Task: estimate the GGA-PBEsol result for UPt2Al3 in No. 191 (remark: not the ground state).
Answer: mean atomic volume 17 Å3/atom

Q: What does LDA give for cubic CsPbBr3 in Pm-3m (-0.5% uniaxial strain along [110])?
A: The mean atomic volume is 39 Å3/atom.
As measured, unstrained CsPbBr3 (Pm-3m) has a volume of 40.45 Å³/atom (diffraction).